Formula; Space group; Case; Theory; Remark; Atomic volume [Å3/atom]; experiment
In4AlN5; I-4m2, tetragonal; -; PET-OMat-S (machine-learned potential); -; 14.8; -
La2GaCoO6; R-3; -; HSE06; -; 11.3; -
TiO2; P3221, trigonal; -; rigid-ion Morse (force field); -; 19.2; TiO2 (P42/mnm): volume 10.39 Å³/atom (diffraction)
SrAl2S4; I422, tetragonal; -; optB88-vdW; -; 23.5; -
ZnSiF6; Fm-3m, cubic; -; r2SCAN; -; 12.6; -
NbV2CN2; Amm2, orthorhombic; -; SevenNet-0 (machine-learned potential); -; 9.7; -
NaCrTiS4; Cm; at 10 GPa; PBEsol; -; 16.2; -
Pb2SnI6; R-3m, rhombohedral; -; vdW-DF3-opt1; -; 40.6; -
Cu2PS4; I-42m, tetragonal; -; HSE06; doubtful: it relaxed to a cell whose proportions differ from the given one's by over 8%; 20.0; -
NiAu2Zn; Pmmm; -; r2SCAN; -; 14.7; -
InZnF3; Pm-3m, cubic; -; vdW-DF-cx; -; 14.0; -
BaTiMnAs2O; Pmmm, orthorhombic; -; r2SCAN; -; 19.8; -